First-principles data

Formula & Space group & Case & Theory & Result & experimental value \\
\hline
Zr₅Al₂C₃ & C2/m & B_{C} center (site 2 of 2), 1 out of 9 & PBEsol & lattice constant a 5.734 Å; lattice constant b 3.311 Å; lattice constant c 17.32 Å; mean distance from the doped site to its 6 nearest neighbours 2.333 Å; change in volume per atom 0.920 % & - \\
ZrN & P63/mmc & - & PBEsol & lattice constant a 3.169 Å; lattice constant c 5.648 Å; density 7.113 g/cm³; mean distance to the nearest neighbour 2.311 Å; shortest distance between two atoms 2.311 Å & ZrN (cubic, Fm-3m): density 7.3 g/cm³ (293 K) \\
CaN2 & I4/mmm & - & r²SCAN & lattice constant a 3.576 Å; lattice constant c 5.971 Å & a = 3.575, c = 5.984 Å (298 K, powder X-ray diffraction) \\
Sn4Se5S3 & Cm & - & r²SCAN & lattice constant a 13.14 Å; lattice constant b 7.538 Å; lattice constant c 7.697 Å & - \\
Ga₂Al₃P₂As₃ & Cm & - & PBE & lattice constant a 13.23 Å; lattice constant b 3.993 Å; lattice constant c 9.774 Å; density 3.749 g/cm³; mean distance to the nearest neighbour 2.415 Å; β of the conventional cell 119.5 ° & - \\
Ta₂O₅ & Pbam & - & PBEsol & lattice constant a 5.703 Å; lattice constant b 11.96 Å; lattice constant c 3.572 Å & - \\
Au₅InSn₆ & C2/m & Pb_{Sn} center (next to 6 Au), 16.7% Pb-doped & PBEsol & lattice constant a 23.11 Å; lattice constant b 4.449 Å; lattice constant c 5.567 Å; mean distance from the doped site to its 6 nearest neighbours 2.942 Å; change in volume per atom 1.582 % & - \\
Hf₃TiN₂ & Cc & Sn_{Ti} center, 1 out of 6 & PBE & lattice constant a 6.390 Å; lattice constant b 10.97 Å; lattice constant c 6.037 Å; mean distance from the doped site to its 3 nearest neighbours 2.515 Å; change in volume per atom 1.211 % & - \\
SnSi₂C₃ & P3m1 & N_{C} center (next to 1 Si and 3 Sn), 1 out of 12 & PBEsol & lattice constant a 3.229 Å; lattice constant c 7.991 Å; mean distance from the doped site to its 4 nearest neighbours 2.040 Å; change in volume per atom -0.965 % & - \\
Mo₂SeTe₃ & P3m1 & - & rev-vdW-DF2 & lattice constant a 3.475 Å; lattice constant c 13.79 Å & - \\
KNaAl₂Te₄ & I422 & - & PBEsol & lattice constant a 8.316 Å; lattice constant c 6.843 Å; density 4.396 g/cm³; mean distance to the nearest neighbour 2.841 Å; mean distance from Al to its 4 nearest neighbours 2.648 Å & - \\
Sc₃BIn & R-3m & C_{B} center, 1 out of 7 & PBEsol & lattice constant a 6.532 Å; lattice constant c 7.993 Å; mean distance from the doped site to its 6 nearest neighbours 2.262 Å; change in volume per atom -1.283 % & - \\